Computed values

Crystal  Symmetry  System  experiment  Method  Remark  Result
tetragonal WGe2  I4/mmm  +1% (100) biaxial strain  -  r²SCAN  -  computed energy band gap 0.00 eV
trigonal TaW2SnSe3S5  P3m1  -  -  rev-vdW-DF2  doubtful: the result may owe much to the strain of another method's geometry  electronic DOS in a window of about ±0.4 eV centered on the Fermi energy 0.327 states/eV per atom
RbNa2Mn2F7  I4/mmm  -  -  PBE+U  -  ΔEf -2.95 eV per atom
tetragonal ZrCuSi2  P4/nmm  -  -  GGA-PBE  -  atomic volume 15.6 Å³/atom
tetragonal CdZnO2  P4/mmm  -  -  PBE+D3(BJ)  -  volumetric mass density 7.105 g/cm³; mean NN distance 2.122 angstrom; lattice parameter along the a axis 3.977 angstrom; c 3.100 angstrom; average distance from the Zn site to its 4 nearest neighbors 1.988 angstrom
cubic Cu2S  Fm-3m  -  -  GGA-PBE  -  modulus of rigidity (Hill average) 21.44 GPa; isotropic Young's modulus in the Voigt–Reuss–Hill (VRH) scheme 59.92 GPa; stiffness matrix element C11 114.2 GPa; stiffness matrix element C12 88.94 GPa; stiffness matrix element C44 30.60 GPa
rhombohedral In3Ga2Sb5  R3m  +0.75% (0001) biaxial strain  -  DFT-LDA  doubtful  electronic DOS in a window of about ±0.2 eV centered on the Fermi energy 0.032 states/eV per atom
tetragonal HfTiS4  I-4m2  +1.5% biaxial strain in (100), no Poisson relaxation  -  HSEsol  -  computed energy band gap 0.56 eV
trigonal In4Te2SeS  P3m1  -  -  PET-OMat-S+D3(BJ) (machine-learned potential)  -  ΔEf -0.38 eV per atom
trigonal HfSi4C5  P3m1  -  -  GGA-PBE  -  atomic volume 11.6 Å³/atom
K6Cl5I  Cmmm  -  -  HSE06@PBE  -  computed smallest direct gap 5.651 eV
orthorhombic HfTi2NbSi4  Pmmm  -1.2% (001) biaxial strain  -  r²SCAN  -  distance from niobium to the furthest atom in its first coordination sphere 2.914 angstrom; out-of-plane strain normal to (001) 1.129 %
lonsdaleite (C)  P6_3/mmc  +2% (0001) biaxial strain  unstrained C (diamond, Fd-3m): electron mass 0.386 m_e (single crystal, conductivity, time-resolved cyclotron resonance)  rSCAN  -  electron effective mass m* 0.38 m_e
cubic MgCuZn2  Fm-3m  -  -  PET-OMat-S (machine-learned potential)  -  atomic volume 14.8 Å³/atom
cubic KF  Fm-3m  ε_[001] = +1%, uniaxial  unstrained KF (Fm-3m): electronic permittivity 1.85, refractive index 1.36 (mean index)  GGA-PBEsol  -  frequency of the lowest Γ-point optical mode (negative values denote imaginary frequencies) 166.8 cm^-1; ε∞ (isotropic average) 2.014; zero-frequency electronic refractive index (directional average) 1.419; optical anisotropy Δn (ne − no) -0.004
alpha-quartz SiO2  P3_121  -  -  PET-OMat-S+D3(BJ) (machine-learned potential)  -  frequency of the lowest Γ-point optical mode (negative values denote imaginary frequencies) 125.0 cm^-1